Simulation summary

Q: What does HSE03 give for CuAu-type GaInP2?
A: The calculated band-gap energy is 1.7 eV.
Experimentally, GaInP2 (phase not stated) has a band gap of 1.8 eV.

Task: estimate the PBEsol+SOC result for zinc-blende BeTe (at 6 GPa).
Answer: calculated band-gap energy 1.3 eV
As measured, BeTe (zinc blende, F-43m) at ambient pressure has a band gap of 2.8 eV (300 K, indirect, optical reflection).

Q: What does LDA (VWN) give for cubic BAs (space group F-43m)?
A: The calculated band-gap energy is 1.1 eV.
In the lab, it shows a band gap of 1.82 eV (zincblende).

Q: What does PBEsol give for α-CaF2 (at 2 GPa)?
A: The calculated band-gap energy is 7.3 eV.
Experiment gives CaF2 (Fm-3m) at ambient pressure a band gap of 11.8 eV.

Task: estimate the GW (G0W0 from PBE) result for zinc-blende AlP (space group F-43m) (-2% biaxial strain in the (001) plane).
Answer: calculated band-gap energy 2.2 eV
In experiments on unstrained AlP (zincblende, F-43m), the band gap is 2.45 eV (298 K, indirect).

Q: What does GW (G0W0 from LDA) give for rhombohedral TiBaO3 (space group R3m) (+1.5% biaxial strain in the (0001) plane)?
A: The calculated band-gap energy is 4.1 eV.
Experiment gives unstrained TiBaO3 (perovskite, P4mm) a band gap of 3.3 eV (approximate).

Task: estimate the HSE06 result for tetragonal TiPbO3 (space group P4mm) (-1.6% biaxial strain in the (001) plane).
Answer: calculated band-gap energy 3.0 eV

Q: What does GFN1-xTB (tight binding) give for TiS (space group P4/nmm)?
A: The calculated band-gap energy is 0.0 eV.

Q: What does HSE06 give for Ba3PbF8 (space group Pm-3m)?
A: The calculated band-gap energy is 6.9 eV.

Task: estimate the r2SCAN result for NbTi3C4 (space group Pm-3m).
Answer: calculated band-gap energy 0.0 eV

Q: What does TPSS give for cassiterite (SnO2) (started as Pnnm)?
A: The calculated band-gap energy is 1.0 eV.
Experiment gives it a band gap of 3.6 eV (bulk).

Task: estimate the HSE06@PBE result for ZnCdMgTe3 (space group P3m1).
Answer: calculated band-gap energy 1.8 eV

Q: What does r2SCAN give for cooperite (PtS) (+3% uniaxial strain along [001], other dimensions held)?
A: The calculated band-gap energy is 0.4 eV.
When unstrained PtS (P42/mmc) is measured, the optical gap is 0.8 eV (298 K).

Q: What does r2SCAN+rVV10 give for Ba2NH (space group R-3m) (+1% biaxial strain in the (0001) plane, other dimensions held)?
A: The calculated band-gap energy is 1.3 eV.

Q: What does PBE0@PBE give for CSi7 (space group I-42m)?
A: The calculated band-gap energy is 1.6 eV.

Q: What does r2SCAN0 give for Cd3ZnTe4 (space group P-43m)?
A: The calculated band-gap energy is 2.7 eV.

Q: What does HSE06 give for CaNaF3 (space group Pm-3m)?
A: The calculated band-gap energy is 7.1 eV.

Q: What does LDA give for La2S3 (space group P-3m1)?
A: The calculated band-gap energy is 2.0 eV.
When La2S3 (phase not stated) is measured, the band gap is 2.8 eV.

Task: estimate the HSE06@PBE result for BeF2 (space group Fm-3m).
Answer: calculated band-gap energy 8.6 eV

Q: What does r2SCAN give for Ni3C (space group P6322)?
A: The calculated band-gap energy is 0.0 eV.

Q: What does HSE06@PBE give for NaK3F4 (space group Pm-3m)?
A: The calculated band-gap energy is 8.0 eV.

Task: estimate the GW (G0W0 from LDA) result for antifluorite Li2O (at 9 GPa).
Answer: calculated band-gap energy 8.0 eV
In the lab, Li2O (Fm-3m) at ambient pressure shows an optical gap of 6.6 eV (optical absorption).

Task: estimate the vdW-DF-C09 result for B1 ScP.
Answer: calculated band-gap energy 0.0 eV
Experiment gives it a band gap of 1.1 eV.

Q: What does PBEsol give for ZnSe (at 1 GPa)?
A: The calculated band-gap energy is 1.3 eV.
Experimentally, ZnSe (F-43m) at ambient pressure has a band gap of 2.7 eV (bulk).